Within PBEsol, siderite (FeCO3) (R-3c) (on the lattice of MnCO3) is found to have a density of states within about 0.2 eV of the Fermi level of 1.119 states/eV per atom and a largest spin moment on one atom of 3.466 μB. In experiments on unstrained FeCO3 (calcite type, R-3c), the ordered moment is 5 μB (for Fe, neutron diffraction).
rock-salt SnTe (Fm-3m) was studied in LDA, where its shear modulus (Hill average) equals 32.83 GPa, its Young's modulus (Hill average) equals 81.21 GPa, its elastic constant C11 equals 148.5 GPa, its elastic constant C12 equals 2.87 GPa, its elastic constant C44 equals 17.98 GPa and its Poisson's ratio (Hill average) equals 0.237. When it is measured, the shear modulus is 20.8 GPa (isotropic average of measured elastic constants), the Young's modulus is 51.2 GPa (ultrasonic pulse echo), the C11 is 109.3 GPa (cubic, 293 K), the C12 is 7.5 GPa (298 K), the C44 is 9.7 GPa (rock salt, 293 K) and the Poisson's ratio is 0.3 (ultrasonic pulse echo).
Within LDA, InAlPSb (#156) is found to have a calculated band gap of 0.00 eV.
NaSbO2 (R-3m) was studied in PBEsol, where its bulk modulus equals 79 GPa.
CaBaHfZrO6 (#6) (uniaxial strain ∥ [100]: +1%) was studied in PBEsol (remark: doubtful), where its hole mass (harmonic mean over directions) equals 2.109 m_e.
CdZnS2 (P-4m2) (-3% biaxial strain in the (001) plane) was studied in Stillinger-Weber (force field), where its volume equals 21.4 Å³/atom.
A sheet of CdHgBr4 was studied in HSE06@PBE, where its electron affinity equals 4.30 eV.
Within PBEsol, YAgOSe (#109) is found to have an energy of formation of -1.51 eV/atom.
Within LDA, a free-standing 2D crystal of Pb2SSe (in-plane uniaxial ε = -1%, ⊥ shortest lattice translation) is found to have a calculated band gap of 1.28 eV.
Within PBE, TiCoSi (#62) is found to have a density of 5.729 g/cm³, a mean distance to the nearest neighbour of 2.394 Å, a lattice constant a of 6.120 Å, a lattice constant b of 3.709 Å, a lattice constant c of 6.891 Å and a mean distance from the Ti site to its 16 nearest neighbours of 2.872 Å. When it is measured, a = 6.1 Å (powder, Guinier X-ray diffraction, on the paper's own axes).
Within PBE+D4, tellurium-I (remark: without LO-TO splitting) is found to have a top optical phonon of 127 cm-1. In the lab, Te (P3121) shows a highest zone-centre phonon of 144 cm⁻¹ (crystalline tellurium (helical chains), Raman spectroscopy).
InGaO3 (#8) was studied in revPBE, where its hole mass (harmonic mean over directions) equals 1.880 m_e.
Within PBE+D3(BJ), MoSSe (#164) (-3% equibiaxial strain in (0001)) is found to have a strain normal to the (0001) plane of 1.176 %.
Within PBE, Li6O2ClI (#123) is found to have a shear modulus (Hill average) of 32.96 GPa, a Young's modulus (Hill average) of 80.45 GPa, an elastic constant C11 of 80.00 GPa, an elastic constant C12 of 34.99 GPa and an elastic constant C13 of 31.79 GPa.
Within PBE+U, Ag2Cr3NbO8 (#166) is found to have a calculated gap between filled and empty bands at the mesh's k-points, which can be wider than the band gap (0 if under 0.1 eV) of 1.32 eV.
In4Sb3P (#215) was studied in r2SCAN (remark: doubtful: the gap is so narrow that the bands may be crossed or inverted), where its calculated band gap equals 0.12 eV.